HfTi2ZrO8 (space group P422) was studied in DFT-r2SCAN, where its density equals 6.539 g/cm³, its mean distance to the nearest neighbour equals 1.922 Å, its lattice constant a equals 5.069 Å, its lattice constant c equals 4.876 Å, its mean distance from Hf to its 4 nearest neighbours equals 2.181 Å and its mean distance from Ti to its 4 nearest neighbours equals 1.868 Å.

a PdAu(11-20) slab (space group R-3m) (8.4 Å film) was studied in rSCAN, where its density of states within about 0.2 eV of the Fermi level equals 0.909 states/eV per atom.

The (110) surface of InGaP2 (space group Pmn21) (7.1 Å film) was studied in PBE+D3(BJ), where its ionization potential equals 4.38 eV.

A two-dimensional crystal of 4H-SnS2 (4 layers) was studied in DFT-HSE06, where its electron affinity equals 5.07 eV. In the lab, SnS2 (P-3m1) shows an electron affinity of 4.16 eV (single crystal, 300 K, slight surface contamination, possible band bending, XPS and IPES).

A neutral Si vacancy defect (site 1 of 3) in Ge3Si3N8 (space group Pm) (28-atom cell, from the pure elements) was studied in DFT-PBEsol (remark: doubtful: it includes the strain energy of another functional's geometry), where its formation energy equals 11.68 eV.

Pb on the Bi site (site 2 of 2) in GeBi4Te7 (space group P-3m1) (1 in 12) was studied in rVV10, where its theoretical widest gap near the Fermi level equals 0.375 eV and its theoretical gap between filled and empty levels equals 0.000 eV. Measurements on undoped GeBi4Te7 (layered, alternating Bi2Te3 quintuple and GeBi2Te4 septuple layers, PbBi4Te7 type, P-3m1) find a band gap of 0.17 eV (single crystal, 23 K, ARPES).

Hf substituting for Zr in ZrCoNiSi2 (space group I-4m2) (1 in 5) was studied in DFT-PBEsol, where its lattice constant a equals 3.706 Å, its lattice constant c equals 9.658 Å, its mean distance from the doped site to its 16 nearest neighbours equals 2.951 Å and its change in volume per atom equals -0.296 %.

Within PBEsol+D3(BJ), the (001) surface of orthorhombic BaBr2 (space group Pnma) (19.7 Å film) (remark: doubtful: it includes the strain energy of another functional's geometry) is found to have a surface energy of 0.45 J/m2.

The (010) surface of Ta2O5 (space group Pmmn) (6.6 Å film) was studied in HSE06@PBE, where its theoretical band gap equals 3.74 eV. In experiments on bulk Ta2O5 (Amm2), the band gap is 4.0 eV (powder, diffuse reflectance).

Within r2SCAN+D3(BJ)+SOC, the (110) surface of B2 RuAl (space group Pm-3m) (6.4 Å film) is found to have a density of states within about 0.2 eV of the Fermi level of 0.856 states/eV per atom.

Within r2SCAN+D3(BJ), a sheet of ZrTaS2Se2 (space group Pm) (1 layer) (remark: doubtful) is found to have a density of states within about 0.2 eV of the Fermi level of 0.402 states/eV per atom.

A two-dimensional crystal of alpha-SnSe (space group Pnma) (3 layers) was studied in DFT-PBE, where its electron affinity equals 3.62 eV. In experiments on SnSe (orthorhombic (GeS-type, Pnma)), the electron affinity is 4.03 eV ((100) face, photoemission plus optical absorption).

Within MACE-MPA-0+D3(BJ) (machine-learned potential), SiGeO4 (space group P21/c) is found to have a volume of 8.1 Å³/atom.

Within DFT-PBEsol, a GaAl(010) slab (space group Cm) (7.4 Å film) is found to have a surface energy of 0.86 J/m2.

Within DFT-PBE, S on the N site (site 2 of 8) in TiGe3Si2N8 (space group Pm) (1 in 24) (remark: doubtful: it includes the strain energy of another functional's geometry) is found to have a substitution energy of 2.58 eV.

Within SCAN, an antifluorite Li2Te(111) slab (11.2 Å film) is found to have a theoretical band gap of 3.26 eV.